Calculated properties

At the DFT (r2SCAN) level, the ordered In0.5Al0.5P0.25Sb0.75(010) surface [Cm] (film thickness 10.9 Å) shows a calculated smallest direct gap of 1.246 eV.

According to DFT (r2SCAN), the La3IrPt2(100) surface [C2/m] (film thickness 6.9 Å) has a mean distance to the nearest neighbour of 2.855 Å, a distance between the film's outermost nuclei of 5.085 Å and a shortest distance between two atoms of 2.720 Å.

According to DFT (PBEsol), a Si-on-Ga substitution in Rh7Ga [Fm-3m] (on 1 of 4 sublattice sites) has a substitution energy of -0.40 eV.

According to hybrid DFT (HSE06), the (110) surface of TaNi2Al [Fm-3m] (12.6 Å film) has a density of states within about 0.2 eV of the Fermi level of 0.391 states/eV per atom.

According to DFT (PBEsol), a neutral Pt-on-La antisite in La2Pt4AuSn3 [P-4m2] (30-atom cell, from the pure elements) has a formation energy of 3.83 eV.

At the hybrid DFT (HSE06) level, the HfZrC(11-20) surface [P3m1] (film thickness 6.5 Å) (remark: doubtful: it includes the strain energy of another functional's geometry) shows a surface energy of 2.50 J/m2.

At the r2SCAN+D3(BJ) level, the 4H-Ag(10-11) surface [P63/mmc] (film thickness 11.4 Å) shows a calculated band gap of 0.00 eV. Experiment gives bulk Ag (Fm-3m) a band gap of 0 eV (a metal, no gap).

According to DFT (PBEsol), a neutral Al-on-Cu antisite (10-fold site) in Y3Cu9Al2 [C2/m] (simulation box of 28 atoms) has a density of states within about 0.4 eV of the Fermi level of 0.508 states/eV per atom.

According to hybrid DFT (HSE06), the CrPdAs(001) surface [Pnma] (film thickness 15.1 Å) (remark: doubtful: it includes the strain energy of another functional's geometry) has a surface energy of 1.18 J/m2.

According to r2SCAN-L, Sc8N5 [R-3m] has a density of states within about 0.4 eV of the Fermi level of 0.450 states/eV per atom.

According to hybrid DFT (HSE06), Rb2OsO4 [I-42m] has a lattice constant a of 6.596 Å, a lattice constant c of 8.331 Å, a density of 3.896 g/cm³, a mean distance to the nearest neighbour of 2.085 Å and a shortest distance between two atoms of 1.778 Å.

At the DFT (PBEsol) level, the (11-20) surface of Sc2SiSe [R-3m] (3.8 Å film) shows a surface energy of 1.23 J/m2.

According to hybrid DFT (HSE06), the CsLi2BiBr6(11-20) surface [R-3] (film thickness 3.5 Å) has an ionization energy of 7.14 eV.

According to r2SCAN+D3(BJ)-ATM+SOC, Ti5Pt4Pd [P4/mmm] has a density of states within about 0.2 eV of the Fermi level of 1.050 states/eV per atom.

According to DFT (r2SCAN), Cs2NaMnH6 [P-3m1] has a mean electron effective mass of 1.47 m_e.

According to rev-vdW-DF2, Mn3Fe2Co3 [Pmm2] (remark: doubtful) has a net magnetic moment of 0.16 μB/atom.

At the HISS level, the Ga2AlB2As5(010) surface [Cm] (film thickness 5.6 Å) shows an ionization energy of 5.85 eV.

At the DFT (r2SCAN) level, a Zr-on-Pd substitution (site 2 of 3) in PdSe [P42/m] (on 1 of 16 sublattice sites) shows a density of states within about 0.4 eV of the Fermi level of 0.246 states/eV per atom.

At the DFT (r2SCAN) level, L12 Cu3Zn shows a volume of 12.0 Å³/atom.

According to SevenNet-0 (machine-learned potential), a neutral Ge vacancy defect (site 5 of 5) in Ge4Si3 [I-4m2] (Si-rich limit, 70-atom supercell) has a formation energy of 0.76 eV.

At the mBEEF level, V2O5 [C2/m] (remark: doubtful: it includes the strain energy of another functional's geometry) shows a formation energy of -2.46 eV/atom. Experimentally, V2O5 (Pmmn) has a formation enthalpy of -1600 kJ/mol (298 K).

According to hybrid DFT (HSE06), ordered PbS0.25Se0.75 [P-1] has a calculated widest gap near the Fermi level of 0.812 eV and a calculated gap between filled and empty levels of 0.812 eV.

At the DFT (r2SCAN) level, BaCaY4O8 [F-43m] shows a transverse speed of sound in a polycrystal of 2.911 km/s and an elastic Debye temperature of 380.7 K.

According to PBEsol+D3(BJ), Ag9Cu [P4/mmm] has a density of states within about 0.2 eV of the Fermi level of 0.279 states/eV per atom.